DFT results

With PBEsol+D3, we obtain for rock-salt MgSe in Fm-3m a volume of 19.8 Å^3/atom. With PET-MAD-S 1.6 (machine-learned potential), we obtain for CaP in P6̄2m a volume of 24.2 Å^3/atom. With r2SCAN meta-GGA, we obtain for rutile SnO₂ in P4₂/mnm (-0.75% equibiaxial strain in (100)) a volume of 12.1 Å^3/atom. As measured, unstrained SnO2 (P42/mnm) has a volume of 11.91 Å³/atom (diffraction). With GGA-PBEsol, we obtain for BiSbV₂O₈ in P2 a volume of 15.7 Å^3/atom. Calculations on Ca2LaS3 in P-3m1 with HSE06 hybrid DFT yield a volume of 23.8 Å^3/atom. With MACE-MPA-0 (machine-learned potential), we obtain for CaBi₂TiO₆ in R3 a volume of 14.7 Å^3/atom. Calculations on Zn₂SnTe₂Se₂ in P2 (at 6 gigapascals) with HSE06 hybrid DFT yield a volume of 25.7 Å^3/atom. Calculations on W₇Ru in C2/m with SevenNet-0 (machine-learned potential) yield a volume of 16.0 Å^3/atom. With r2SCAN meta-GGA, we obtain for CaZn2 in Fd-3m a volume of 19.6 Å^3/atom. Calculations on Pb₃HgSe₄ in P4/mmm with GFN1-xTB (tight binding) yield a volume of 25.4 Å^3/atom. Calculations on SrGaAlTe4 in P4/nbm with optB88-vdW yield a volume of 33.8 Å^3/atom. Calculations on Ag₂ZnSnS₂Se₂ in Fmm2 with r2SCAN meta-GGA yield a volume of 24.6 Å^3/atom. Calculations on ordered HgSe₀.₈Te₀.₂ in R3̄m with HISS yield a volume of 24.1 Å^3/atom. With r2SCAN meta-GGA, we obtain for LaTaO₄ in Cmc2₁ (-1.5% equibiaxial strain in (100)) a volume of 13.4 Å^3/atom. When unstrained LaTaO4 (Cmc21) is measured, the volume is 13.61 Å³/atom (diffraction). With PET-OMat-S+D3(BJ) (machine-learned potential), we obtain for Li₂TaNbO₄ in P6̄m2 ((1+1) SL) a volume of 9.4 Å^3/atom. Calculations on Cu₂ScAlSe₄ in I4̄2m (+1% equibiaxial strain in (001)) with GGA-PBEsol yield a volume of 22.5 Å^3/atom. Calculations on WN2 in P6422 with MACE-MPA-0 (machine-learned potential) yield a volume of 21.3 Å^3/atom. Experiment gives WN2 (R-3m) a volume of 13.18 Å³/atom (diffraction). With GGA-PBEsol, we obtain for HfV₂SiC₄ in P3m1 a volume of 12.0 Å^3/atom. With r2SCAN meta-GGA, we obtain for AuGaO2 in R-3m (at 15 GPa) a volume of 11.2 Å^3/atom. Calculations on Cu₃Si in Pm3̄m with mBEEF yield a volume of 11.5 Å^3/atom. With PET-OMAD-S (machine-learned potential), we obtain for In₄NP₃ in R3m (+2% equibiaxial strain in (0001)) a volume of 23.4 Å^3/atom. Calculations on TaMoN2 in P-6 with GGA-PBEsol yield a volume of 10.9 Å^3/atom. With r2SCAN+D4, we obtain for Se2S in C2 a volume of 26.7 Å^3/atom. Calculations on Mn₂N in Pnnm with HSE06 hybrid DFT (remark: doubtful: it relaxed to a cell whose proportions differ from the given one's by over 8%) yield a volume of 13.6 Å^3/atom. Calculations on GeBiSe₃ in R3̄ with MACE-MPA-0+D3(BJ) (machine-learned potential) yield a volume of 27.5 Å^3/atom. With DFT-LDA, we obtain for hexagonal BN (at 4 gigapascals) a volume of 8.0 Å^3/atom. Measurements on BN (P63/mmc) at ambient pressure find a volume of 9.04 Å³/atom (diffraction). Calculations on ZrTi2O6 in Cm (at 5 GPa) with CHGNet 0.3.0 (machine-learned potential) yield a volume of 11.6 Å^3/atom. Calculations on ordered InP₀.₇₅As₀.₂₅ in P3m1 (uniaxial [0001] strain of +0.8%) with PBEsol+D3 yield a volume of 26.1 Å^3/atom. Calculations on Nb₃Mo₅ in P4̄m2 with PET-OMAD-S (machine-learned potential) yield a volume of 16.0 Å^3/atom. With r2SCAN meta-GGA, we obtain for MgLaNi₂Ga₂ in P3̄m1 a volume of 18.0 Å^3/atom. With r2SCAN meta-GGA, we obtain for CsC2N2Br in R-3m a volume of 34.0 Å^3/atom. Calculations on wolframite-type NiMoO₄ (uniaxial [100] strain of -2.4%) with GGA-PBEsol (remark: not the ground state) yield a volume of 10.1 Å^3/atom.